Computed values

Calculations on AuZn (P213) with vdW-DF-cx yield an average volume per atom of 15.5 Å³/atom. Experimentally, AuZn (Pm-3m) has a volume of 15.48 Å³/atom (diffraction).